First-principles data

DFT-PBE predicts that Sr3FeMoO7 (I4mm, no. 107) (remark: doubtful) has a magnetic moment of 0.27 μB/atom.

rev-vdW-DF2 predicts that PdSeS (Pca21, no. 29) (uniaxial [010] strain of +1.5%) has a longest distance from Pd to its first shell of neighbours of 2.474 Å and a mean transverse strain of -0.241 %.

PET-OMAD-S (machine-learned potential) predicts that GeSi3C3Sn (Cm, no. 8) has a bulk modulus of 140 GPa.

DFT-r2SCAN predicts that δ-AuSn (P63/mmc) has a formation energy of -0.15 eV/atom. Experiment gives it a formation enthalpy of -30.1 kJ/mol (NiAs type, 298 K).

MACE-MPA-0 (machine-learned potential) predicts that ZnSnPBi (Pmm2) has a lowest optical phonon at the zone centre (negative if imaginary) of 17.54 cm⁻¹.

DFT-PBEsol gives IrPtCuAl3 (P4mm, no. 99) a volume of 13.6 Å³/atom.

B3LYP predicts that Pb2HfTiO6 (Pmm2, no. 25) has a calculated smallest direct gap of 4.000 eV.

PBE+D3(BJ) predicts that WMoS2Se2 (P-6m2, no. 187) has an electron effective mass of 0.63 m_e.

PBE+D3 predicts that wurtzite indium(III) phosphide ((11-20)-plane biaxial strain: -2%) has a hole mass (harmonic mean over directions) of 0.173 m_e. Experimentally, InP (P63mc) has a hole mass of 0.25 m_e (nanostructure, in the basal plane, magneto-photoluminescence up to 29 T).

MS2 gives B2 cobalt aluminide (under 6 GPa pressure) a volume of 11.0 Å³/atom.

DFT-r2SCAN gives Na2LaYO4 (C2/m, no. 12) (uniaxial [100] strain of -2%) a lattice constant a of 10.96 Å, a lattice constant b of 3.517 Å, a lattice constant c of 6.181 Å, a density of 4.771 g/cm³, a mean distance to the nearest neighbour of 2.351 Å and a shortest distance from La to its first shell of neighbours of 2.411 Å.

GFN1-xTB (tight binding) gives NbWS4 (P-6m2) (-1% uniaxial strain along [11-20]) a volume of 16.7 Å³/atom.

TPSS predicts that 4H-gold has a mean Fermi velocity of 13.14 10⁵ m/s.

DFT-PBE predicts that TaWO4 (Cmmm, no. 65) ((001)-plane biaxial strain: -1%) has a lattice constant a of 6.984 Å, a lattice constant b of 7.027 Å, a lattice constant c of 2.813 Å, a density of 10.32 g/cm³, a mean distance to the nearest neighbour of 1.997 Å and a shortest distance from Ta to its first shell of neighbours of 2.017 Å.

DFT-r2SCAN gives InGa2P3 (C222, no. 21) a lowest optical phonon at the zone centre (negative if imaginary) of 77.87 cm⁻¹.

DFT-PBE predicts that TiVP2 (Imm2) (+1.6% biaxial strain in the (010) plane) has a lattice constant a of 3.249 Å, a lattice constant b of 3.213 Å, a lattice constant c of 11.28 Å, a density of 4.532 g/cm³, a mean distance to the nearest neighbour of 2.444 Å and a shortest distance from P to its first shell of neighbours of 2.405 Å.